Calculations on tetragonal InCdLiP2 in P-4m2 with DD-r2SCANH with spin-orbit coupling yield a calculated E_g of 1.16 eV.
Calculations on cubic Ga3CdLiAs4 in P-43m with DFT-HSE06 yield a calculated E_g of 0.70 eV.
Calculations on monoclinic AlGaO3 in Cc with DD-RSH-CAM with spin-orbit coupling yield a calculated E_g of 7.76 eV. When AlGaO3 (alloy, R-3c) is measured, the band gap is 6.45 eV (film, XPS energy-loss onset).
Calculations on tetragonal VNb2AlLi2O10 in I4/m with DFT-HSE06 yield a calculated E_g of 3.24 eV.